We ran PBEsol on Ti₃TaAl₂N₂ (space group #164) (ε_[112̄0] = -1%, uniaxial) and found that its atomic volume is 13 Å³/atom.
We ran rVV10 on Zr₂TiS₂Se₄ (space group #156) and found that its atomic volume is 24 Å³/atom.
We ran SevenNet-0 (machine-learned potential) on ErScP2O8 (space group I-4m2) and found that its atomic volume is 11 Å³/atom.
When Ti₈LiPdZn₂ (space group #139) is calculated with PBEsol, the atomic volume is 16 Å³/atom.
When SnPb₃STe₃ (space group #156) is calculated with SevenNet-l3i5 (machine-learned potential), the atomic volume is 41 Å³/atom.
When Zr₄V₅ (space group #139) (ferromagnetic) is calculated with PBEsol, the atomic volume is 17 Å³/atom.
We ran vdW-DF3-opt2 on gray As (space group R-3m) and found that its atomic volume is 22 Å³/atom. When it is measured, the volume is 21.52 Å³/atom (299 K, diffraction).
We ran WC on NbAu₇ (space group #225) and found that its atomic volume is 17 Å³/atom.